DFT results

Boltzmann equation in PET-MAD, on a structure that the potential relaxed and DFT didn't predicts that monoclinic Cu2GaS3 (Cc, no. 9) (temperature: 300) (remark: without scattering by electrons; metallic, and in good metals electrons carry most of the heat; the lattice part leaves out scattering by electrons, so may be too high) has a mean lattice thermal conductivity at 300 K by the Boltzmann equation in a learned potential of 14.23 W/(m K), a lattice thermal conductivity in its best direction at 300 K by the Boltzmann equation in a learned potential of 15.84 W/(m K), a lattice thermal conductivity in its worst direction at 300 K by the Boltzmann equation in a learned potential of 12.41 W/(m K), a ratio of the best direction's lattice thermal conductivity to the worst's at 300 K by the Boltzmann equation in a learned potential of 1.28, a mean lattice thermal conductivity with one isotope of each element at 300 K by the Boltzmann equation in a learned potential of 14.39 W/(m K) and a lattice thermal conductivity along a at 300 K by the Boltzmann equation in a learned potential of 15.26 W/(m K).
Boltzmann equation in PET-MAD, on a structure that the potential relaxed and DFT didn't predicts that cubic CuCo4InSe8 (F-43m, no. 216) (temperature: 300) has a mean lattice thermal conductivity at 300 K by the Boltzmann equation in a learned potential of 6.84 W/(m K), a lattice thermal conductivity in its best direction at 300 K by the Boltzmann equation in a learned potential of 6.84 W/(m K), a lattice thermal conductivity in its worst direction at 300 K by the Boltzmann equation in a learned potential of 6.84 W/(m K), a ratio of the best direction's lattice thermal conductivity to the worst's at 300 K by the Boltzmann equation in a learned potential of 1.00, a mean lattice thermal conductivity with one isotope of each element at 300 K by the Boltzmann equation in a learned potential of 6.95 W/(m K) and a mean width of the phonons, as a share of their frequency, at 300 K by the Boltzmann equation in a learned potential of 0.74 %.
Boltzmann equation in PET-MAD, on a structure that the potential relaxed and DFT didn't predicts that hexagonal BaZrSi3O9 (P-6c2, no. 188) (temperature: 300) has a mean lattice thermal conductivity at 300 K by the Boltzmann equation in a learned potential of 1.90 W/(m K), a mean lattice thermal conductivity with one isotope of each element at 300 K by the Boltzmann equation in a learned potential of 1.95 W/(m K), a mean width of the phonons, as a share of their frequency, at 300 K by the Boltzmann equation in a learned potential of 2.40 %, a share of the lattice thermal conductivity that is tunnelling between modes at 300 K by the Boltzmann equation in a learned potential of 21.00 %, a share of the heat-carrying phonons' scattering that is by four-phonon collisions at 300 K by the Boltzmann equation in a learned potential of 8.0 % and a free path beyond which half of the heat is carried at 300 K by the Boltzmann equation in a learned potential of 6.6 nm.
Boltzmann equation in PET-MAD, on a structure that the potential relaxed and DFT didn't gives cubic Sc3Al5O12 (Ia-3d, no. 230) (temperature: 300) a mean lattice thermal conductivity at 300 K by the Boltzmann equation in a learned potential of 6.03 W/(m K), a lattice thermal conductivity in its best direction at 300 K by the Boltzmann equation in a learned potential of 6.03 W/(m K), a lattice thermal conductivity in its worst direction at 300 K by the Boltzmann equation in a learned potential of 6.03 W/(m K), a ratio of the best direction's lattice thermal conductivity to the worst's at 300 K by the Boltzmann equation in a learned potential of 1.00, a mean lattice thermal conductivity with one isotope of each element at 300 K by the Boltzmann equation in a learned potential of 6.03 W/(m K) and a mean width of the phonons, as a share of their frequency, at 300 K by the Boltzmann equation in a learned potential of 2.20 %.
Boltzmann equation in PET-MAD, on a structure that the potential relaxed and DFT didn't gives orthorhombic ThHf2N4 (Cmcm, no. 63) (temperature: 300) a mean lattice thermal conductivity at 300 K by the Boltzmann equation in a learned potential of 7.49 W/(m K), a lattice thermal conductivity in its best direction at 300 K by the Boltzmann equation in a learned potential of 9.71 W/(m K), a lattice thermal conductivity in its worst direction at 300 K by the Boltzmann equation in a learned potential of 5.91 W/(m K), a ratio of the best direction's lattice thermal conductivity to the worst's at 300 K by the Boltzmann equation in a learned potential of 1.64, a mean lattice thermal conductivity with one isotope of each element at 300 K by the Boltzmann equation in a learned potential of 7.51 W/(m K) and a mean width of the phonons, as a share of their frequency, at 300 K by the Boltzmann equation in a learned potential of 2.31 %.
Boltzmann equation in PET-MAD, on a structure that the potential relaxed and DFT didn't gives cubic Ca4Al6O13 (I-43m, no. 217) (temperature: 300) a mean lattice thermal conductivity at 300 K by the Boltzmann equation in a learned potential of 5.10 W/(m K), a lattice thermal conductivity in its best direction at 300 K by the Boltzmann equation in a learned potential of 5.10 W/(m K), a lattice thermal conductivity in its worst direction at 300 K by the Boltzmann equation in a learned potential of 5.10 W/(m K), a ratio of the best direction's lattice thermal conductivity to the worst's at 300 K by the Boltzmann equation in a learned potential of 1.00, a mean lattice thermal conductivity with one isotope of each element at 300 K by the Boltzmann equation in a learned potential of 5.11 W/(m K) and a mean width of the phonons, as a share of their frequency, at 300 K by the Boltzmann equation in a learned potential of 1.65 %.
Boltzmann equation in PET-OMat, on a structure that the potential relaxed and DFT didn't gives wolframite-type MnMoO4 (temperature: 300, grain: 20) (remark: without scattering by spins) a mean lattice thermal conductivity at 300 K by the Boltzmann equation in a learned potential of 4.01 W/(m K), a lattice thermal conductivity in its best direction at 300 K by the Boltzmann equation in a learned potential of 6.02 W/(m K), a lattice thermal conductivity in its worst direction at 300 K by the Boltzmann equation in a learned potential of 2.43 W/(m K), a ratio of the best direction's lattice thermal conductivity to the worst's at 300 K by the Boltzmann equation in a learned potential of 2.48, a mean lattice thermal conductivity with one isotope of each element at 300 K by the Boltzmann equation in a learned potential of 4.03 W/(m K) and a lattice thermal conductivity along a at 300 K by the Boltzmann equation in a learned potential of 3.60 W/(m K).
Boltzmann equation in PET-OMat, on a structure that the potential relaxed and DFT didn't predicts that orthorhombic SnO2 (Pbcn, no. 60) (temperature: 300) has a mean lattice thermal conductivity at 300 K by the Boltzmann equation in a learned potential of 21.61 W/(m K), a lattice thermal conductivity in its best direction at 300 K by the Boltzmann equation in a learned potential of 24.08 W/(m K), a lattice thermal conductivity in its worst direction at 300 K by the Boltzmann equation in a learned potential of 19.14 W/(m K), a ratio of the best direction's lattice thermal conductivity to the worst's at 300 K by the Boltzmann equation in a learned potential of 1.26, a mean lattice thermal conductivity with one isotope of each element at 300 K by the Boltzmann equation in a learned potential of 22.34 W/(m K) and a mean width of the phonons, as a share of their frequency, at 300 K by the Boltzmann equation in a learned potential of 0.83 %. Measurements on SnO2 (P42/mnm) find a thermal conductivity of 0.311 W/(cm K) (ceramic, 315 K, 98 wt% SnO2, bulk density 6.5 g/cm3).
Boltzmann equation in PET-OMat, on a structure that the potential relaxed and DFT didn't predicts that rhombohedral Sc3VO6 (R-3, no. 148) (temperature: 300) (remark: without scattering by spins) has a mean lattice thermal conductivity at 300 K by the Boltzmann equation in a learned potential of 10.47 W/(m K), a lattice thermal conductivity in its best direction at 300 K by the Boltzmann equation in a learned potential of 10.61 W/(m K), a lattice thermal conductivity in its worst direction at 300 K by the Boltzmann equation in a learned potential of 10.18 W/(m K), a ratio of the best direction's lattice thermal conductivity to the worst's at 300 K by the Boltzmann equation in a learned potential of 1.04, a mean lattice thermal conductivity with one isotope of each element at 300 K by the Boltzmann equation in a learned potential of 10.47 W/(m K) and a lattice thermal conductivity along a at 300 K by the Boltzmann equation in a learned potential of 10.61 W/(m K).
Boltzmann equation in PET-OMAD, on a structure that the potential relaxed and DFT didn't gives ilmenite-type MgSnO3 (R-3) (temperature: 300) a mean lattice thermal conductivity at 300 K by the Boltzmann equation in a learned potential of 11.97 W/(m K), a lattice thermal conductivity in its best direction at 300 K by the Boltzmann equation in a learned potential of 12.10 W/(m K), a lattice thermal conductivity in its worst direction at 300 K by the Boltzmann equation in a learned potential of 11.70 W/(m K), a ratio of the best direction's lattice thermal conductivity to the worst's at 300 K by the Boltzmann equation in a learned potential of 1.03, a mean lattice thermal conductivity with one isotope of each element at 300 K by the Boltzmann equation in a learned potential of 12.25 W/(m K) and a mean width of the phonons, as a share of their frequency, at 300 K by the Boltzmann equation in a learned potential of 1.37 %. When MgSnO3 (phase not stated) is measured, the thermal conductivity is 0.0761 W/(cm K) (317.3 K, bulk density 5.18 g/cm3, water absorption 0.26%).
Boltzmann equation in PET-MAD, on a structure that the potential relaxed and DFT didn't predicts that rhombohedral CdIn4Sb4S (R3m, no. 160) (temperature: 300) (remark: without scattering by electrons) has a mean lattice thermal conductivity at 300 K by the Boltzmann equation in a learned potential of 4.08 W/(m K), a lattice thermal conductivity in its best direction at 300 K by the Boltzmann equation in a learned potential of 4.11 W/(m K), a lattice thermal conductivity in its worst direction at 300 K by the Boltzmann equation in a learned potential of 4.06 W/(m K), a ratio of the best direction's lattice thermal conductivity to the worst's at 300 K by the Boltzmann equation in a learned potential of 1.01, a mean lattice thermal conductivity with one isotope of each element at 300 K by the Boltzmann equation in a learned potential of 4.09 W/(m K) and a lattice thermal conductivity along a at 300 K by the Boltzmann equation in a learned potential of 4.06 W/(m K).
Boltzmann equation in PET-OMat, on a structure that the potential relaxed and DFT didn't gives cubic TiV2O4 (Fd-3m, no. 227) (temperature: 300) (remark: without scattering by spins) a mean lattice thermal conductivity at 300 K by the Boltzmann equation in a learned potential of 26.57 W/(m K), a lattice thermal conductivity in its best direction at 300 K by the Boltzmann equation in a learned potential of 26.57 W/(m K), a lattice thermal conductivity in its worst direction at 300 K by the Boltzmann equation in a learned potential of 26.57 W/(m K), a ratio of the best direction's lattice thermal conductivity to the worst's at 300 K by the Boltzmann equation in a learned potential of 1.00, a mean lattice thermal conductivity with one isotope of each element at 300 K by the Boltzmann equation in a learned potential of 26.71 W/(m K) and a lattice thermal conductivity along a at 300 K by the Boltzmann equation in a learned potential of 26.57 W/(m K).
Boltzmann equation in PET-MAD, on a structure that the potential relaxed and DFT didn't predicts that Ga4SnO7 (Pmn21) (temperature: 300) has a mean lattice thermal conductivity at 300 K by the Boltzmann equation in a learned potential of 3.62 W/(m K), a lattice thermal conductivity in its best direction at 300 K by the Boltzmann equation in a learned potential of 3.78 W/(m K), a lattice thermal conductivity in its worst direction at 300 K by the Boltzmann equation in a learned potential of 3.46 W/(m K), a ratio of the best direction's lattice thermal conductivity to the worst's at 300 K by the Boltzmann equation in a learned potential of 1.09, a mean lattice thermal conductivity with one isotope of each element at 300 K by the Boltzmann equation in a learned potential of 3.64 W/(m K) and a mean width of the phonons, as a share of their frequency, at 300 K by the Boltzmann equation in a learned potential of 1.60 %.
Boltzmann equation in PET-OMat, on a structure that the potential relaxed and DFT didn't predicts that orthorhombic RbErZnSe3 (Cmcm, no. 63) (temperature: 300) has a mean lattice thermal conductivity at 300 K by the Boltzmann equation in a learned potential of 0.99 W/(m K), a lattice thermal conductivity in its best direction at 300 K by the Boltzmann equation in a learned potential of 1.66 W/(m K), a lattice thermal conductivity in its worst direction at 300 K by the Boltzmann equation in a learned potential of 0.33 W/(m K), a ratio of the best direction's lattice thermal conductivity to the worst's at 300 K by the Boltzmann equation in a learned potential of 4.99, a mean lattice thermal conductivity with one isotope of each element at 300 K by the Boltzmann equation in a learned potential of 1.00 W/(m K) and a mean width of the phonons, as a share of their frequency, at 300 K by the Boltzmann equation in a learned potential of 3.47 %.
Boltzmann equation in PET-MAD, on a structure that the potential relaxed and DFT didn't predicts that GePN3 (P21) (temperature: 300) has a mean lattice thermal conductivity at 300 K by the Boltzmann equation in a learned potential of 48.57 W/(m K), a lattice thermal conductivity in its best direction at 300 K by the Boltzmann equation in a learned potential of 54.40 W/(m K), a lattice thermal conductivity in its worst direction at 300 K by the Boltzmann equation in a learned potential of 39.02 W/(m K), a ratio of the best direction's lattice thermal conductivity to the worst's at 300 K by the Boltzmann equation in a learned potential of 1.39, a mean lattice thermal conductivity with one isotope of each element at 300 K by the Boltzmann equation in a learned potential of 51.11 W/(m K) and a mean width of the phonons, as a share of their frequency, at 300 K by the Boltzmann equation in a learned potential of 0.54 %.
Boltzmann equation in PET-MAD, on a structure that the potential relaxed and DFT didn't gives cubic Sc4C3 (I-43d, no. 220) (temperature: 300) a mean lattice thermal conductivity at 300 K by the Boltzmann equation in a learned potential of 10.87 W/(m K), a lattice thermal conductivity in its best direction at 300 K by the Boltzmann equation in a learned potential of 10.87 W/(m K), a lattice thermal conductivity in its worst direction at 300 K by the Boltzmann equation in a learned potential of 10.87 W/(m K), a ratio of the best direction's lattice thermal conductivity to the worst's at 300 K by the Boltzmann equation in a learned potential of 1.00, a mean lattice thermal conductivity with one isotope of each element at 300 K by the Boltzmann equation in a learned potential of 11.23 W/(m K) and a mean width of the phonons, as a share of their frequency, at 300 K by the Boltzmann equation in a learned potential of 0.98 %.
Boltzmann equation in PET-MAD, on a structure that the potential relaxed and DFT didn't gives rhombohedral HgGa4Sb4Te (R3m, no. 160) (temperature: 300) a mean lattice thermal conductivity at 300 K by the Boltzmann equation in a learned potential of 4.21 W/(m K), a lattice thermal conductivity in its best direction at 300 K by the Boltzmann equation in a learned potential of 5.14 W/(m K), a lattice thermal conductivity in its worst direction at 300 K by the Boltzmann equation in a learned potential of 2.36 W/(m K), a ratio of the best direction's lattice thermal conductivity to the worst's at 300 K by the Boltzmann equation in a learned potential of 2.18, a mean lattice thermal conductivity with one isotope of each element at 300 K by the Boltzmann equation in a learned potential of 4.27 W/(m K) and a mean width of the phonons, as a share of their frequency, at 300 K by the Boltzmann equation in a learned potential of 1.56 %.
Boltzmann equation in PET-MAD, on a structure that the potential relaxed and DFT didn't predicts that Ca2Sb2O7 (Imma) (temperature: 300) has a mean lattice thermal conductivity at 300 K by the Boltzmann equation in a learned potential of 4.82 W/(m K), a lattice thermal conductivity in its best direction at 300 K by the Boltzmann equation in a learned potential of 5.13 W/(m K), a lattice thermal conductivity in its worst direction at 300 K by the Boltzmann equation in a learned potential of 4.44 W/(m K), a ratio of the best direction's lattice thermal conductivity to the worst's at 300 K by the Boltzmann equation in a learned potential of 1.16, a mean lattice thermal conductivity with one isotope of each element at 300 K by the Boltzmann equation in a learned potential of 4.84 W/(m K) and a mean width of the phonons, as a share of their frequency, at 300 K by the Boltzmann equation in a learned potential of 2.69 %.
Boltzmann equation in PET-OMat, on a structure that the potential relaxed and DFT didn't gives monoclinic CrP2O7 (P21, no. 4) (temperature: 300) (remark: without scattering by spins) a mean lattice thermal conductivity at 300 K by the Boltzmann equation in a learned potential of 3.16 W/(m K), a lattice thermal conductivity in its best direction at 300 K by the Boltzmann equation in a learned potential of 4.99 W/(m K), a lattice thermal conductivity in its worst direction at 300 K by the Boltzmann equation in a learned potential of 2.22 W/(m K), a ratio of the best direction's lattice thermal conductivity to the worst's at 300 K by the Boltzmann equation in a learned potential of 2.25, a mean lattice thermal conductivity with one isotope of each element at 300 K by the Boltzmann equation in a learned potential of 3.17 W/(m K) and a lattice thermal conductivity along a at 300 K by the Boltzmann equation in a learned potential of 4.89 W/(m K).
Boltzmann equation in PET-MAD, on a structure that the potential relaxed and DFT didn't gives Lu2Sn2O7 (Fd-3m) (temperature: 300, grain: 20) a mean lattice thermal conductivity at 300 K by the Boltzmann equation in a learned potential of 3.27 W/(m K), a lattice thermal conductivity in its best direction at 300 K by the Boltzmann equation in a learned potential of 3.27 W/(m K), a lattice thermal conductivity in its worst direction at 300 K by the Boltzmann equation in a learned potential of 3.27 W/(m K), a ratio of the best direction's lattice thermal conductivity to the worst's at 300 K by the Boltzmann equation in a learned potential of 1.00, a mean lattice thermal conductivity with one isotope of each element at 300 K by the Boltzmann equation in a learned potential of 3.28 W/(m K) and a mean width of the phonons, as a share of their frequency, at 300 K by the Boltzmann equation in a learned potential of 3.35 %.
Boltzmann equation in PET-OMat, on a structure that the potential relaxed and DFT didn't gives MnWO4 (P2/c) (temperature: 300) (remark: without scattering by spins) a mean lattice thermal conductivity at 300 K by the Boltzmann equation in a learned potential of 5.26 W/(m K), a lattice thermal conductivity in its best direction at 300 K by the Boltzmann equation in a learned potential of 7.40 W/(m K), a lattice thermal conductivity in its worst direction at 300 K by the Boltzmann equation in a learned potential of 3.86 W/(m K), a ratio of the best direction's lattice thermal conductivity to the worst's at 300 K by the Boltzmann equation in a learned potential of 1.92, a mean lattice thermal conductivity with one isotope of each element at 300 K by the Boltzmann equation in a learned potential of 5.27 W/(m K) and a lattice thermal conductivity along a at 300 K by the Boltzmann equation in a learned potential of 4.52 W/(m K).
Boltzmann equation in PET-MAD, on a structure that the potential relaxed and DFT didn't predicts that orthorhombic MgZn2Se3 (Imm2, no. 44) (temperature: 300) has a mean lattice thermal conductivity at 300 K by the Boltzmann equation in a learned potential of 14.88 W/(m K), a lattice thermal conductivity in its best direction at 300 K by the Boltzmann equation in a learned potential of 15.82 W/(m K), a lattice thermal conductivity in its worst direction at 300 K by the Boltzmann equation in a learned potential of 14.21 W/(m K), a ratio of the best direction's lattice thermal conductivity to the worst's at 300 K by the Boltzmann equation in a learned potential of 1.11, a mean lattice thermal conductivity with one isotope of each element at 300 K by the Boltzmann equation in a learned potential of 15.68 W/(m K) and a mean width of the phonons, as a share of their frequency, at 300 K by the Boltzmann equation in a learned potential of 0.77 %. As measured, MgZn2Se3 (alloy, P63mc) has a thermal conductivity of 2.287 W/(m K) (295 K, photopyroelectric calorimetry).
Boltzmann equation in PET-MAD, on a structure that the potential relaxed and DFT didn't gives defect chalcopyrite ZnGa2Te4 (I-4, no. 82) (temperature: 300) a mean lattice thermal conductivity at 300 K by the Boltzmann equation in a learned potential of 6.15 W/(m K), a lattice thermal conductivity in its best direction at 300 K by the Boltzmann equation in a learned potential of 6.83 W/(m K), a lattice thermal conductivity in its worst direction at 300 K by the Boltzmann equation in a learned potential of 5.81 W/(m K), a ratio of the best direction's lattice thermal conductivity to the worst's at 300 K by the Boltzmann equation in a learned potential of 1.17, a mean lattice thermal conductivity with one isotope of each element at 300 K by the Boltzmann equation in a learned potential of 6.32 W/(m K) and a mean width of the phonons, as a share of their frequency, at 300 K by the Boltzmann equation in a learned potential of 0.79 %.
Boltzmann equation in PET-MAD, on a structure that the potential relaxed and DFT didn't predicts that tetragonal CuGaTe2 (I-42d, no. 122) (temperature: 300) has a mean lattice thermal conductivity at 300 K by the Boltzmann equation in a learned potential of 12.22 W/(m K), a lattice thermal conductivity in its best direction at 300 K by the Boltzmann equation in a learned potential of 12.25 W/(m K), a lattice thermal conductivity in its worst direction at 300 K by the Boltzmann equation in a learned potential of 12.14 W/(m K), a ratio of the best direction's lattice thermal conductivity to the worst's at 300 K by the Boltzmann equation in a learned potential of 1.01, a mean lattice thermal conductivity with one isotope of each element at 300 K by the Boltzmann equation in a learned potential of 12.49 W/(m K) and a mean width of the phonons, as a share of their frequency, at 300 K by the Boltzmann equation in a learned potential of 1.02 %. Measurements on it find a thermal conductivity of 0.064 W/(cm K) (chalcopyrite).